| crystal | space group | system | experiment | theory | result |
|---|---|---|---|---|---|
| WMo2Co2 | I4mm | - | - | PET-OMat-S (machine-learned potential) | formation enthalpy 0.09 eV atom⁻¹ |
| CaBiF6 | #12 | - | - | LDA | formation enthalpy -3.03 eV atom⁻¹ |
| Hf3Ta2N5 | #12 | +3.6% isotropic strain within the (001) plane | - | r2SCAN | distance from tantalum to the furthest atom in its first coordination sphere 2.398 Å; out-of-plane strain ε⊥ for the (001) orientation -2.181 % |
| Sr2Hg3ZnGa4 | #115 | - | - | PBEsol | near-Fermi-level density of states (DOS, window half-width ≈ 0.2 eV) 0.342 states/eV per atom |
| HRhS2 | Pmn21 | -1.6% biaxial strain in the (010) plane | - | r²SCAN+D3(BJ) | E(ε) − E(0) 4.878 meV/atom; ⟨σ∥⟩ (tension positive) -3.121 GPa |
| MgZnO2 | #122 | - | MgZnO2 (alloy, P63mc): band gap 4.5 eV (film) | DD-RSH-CAM | calculated lowest direct band-gap energy E_dir 5.357 eV |
| Fe2Si | #164 | uniaxial strain ε = +1.6% along [0001] | - | PBEsol | near-Fermi-level density of states (DOS, window half-width ≈ 0.2 eV) 0.605 states/eV per atom; spin polarisation near the Fermi level 49.93 %; maximum spin magnetic moment on a single atom 2.533 μB; magnetocrystalline anisotropy energy (MAE, easy axis positive) -0.034 meV/atom; uniaxial magnetocrystalline anisotropy constant Ku (positive for easy axis) -0.513 MJ/m³; M_orb for the most magnetic atomic species 0.015 μB |
| NiTiO3 | #62 | - | NiTiO3 (ilmenite, R-3): ordered moment 2.25 μB (for Ni) | PBEsol | maximum spin magnetic moment on a single atom 1.495 μB |